First-principles data

monoclinic Ga₂O₃ / DFT-PBEsol (remark: without LO-TO splitting) / highest-frequency Γ mode without LO–TO splitting: 734 cm-1; vs experiment: highest zone-centre phonon 767.3 cm⁻¹ (beta, monoclinic, 293 K, polarized micro-Raman)
SC16 GaAs in Pa-3, +2.25% biaxial strain in the (111) plane, other dimensions held / DFT-PBEsol / elastic strain energy: 10.07 meV/atom / average in-plane stress (tensile positive): 3.294 GPa
α-Bi₂O₅Se, (100) biaxial strain, ε_∥ = +1.6%, ε_⊥ = 0 / DFT (LDA) / theoretical minimum direct band gap: 2.793 eV
AlCTi₃ in Pm3̄m / OFR2 / theoretical VBM–CBM gap: 0.00 eV